Simulation summary

1. L12 HfRh3: SCAN cell volume per atom 14.9 Å³ per atom; vs experimental value: volume 14.96 Å³/atom (diffraction)